Simulation summary

- KLaS2 (space group R-3m), at 1.5 GPa: DFT-PBEsol calculated energy band gap 2.47 eV; vs experiment: KLaS2 (R-3m): band gap 3.82 eV (doped, band edge in photoluminescence excitation)
- B1 SrTe, under biaxial strain of -0.8% in the (001) plane: HSE06@PBE calculated Eg (direct) 3.186 eV; vs experiment: unstrained SrTe (Fm-3m): smallest direct gap 3.6 eV (optical spectroscopy)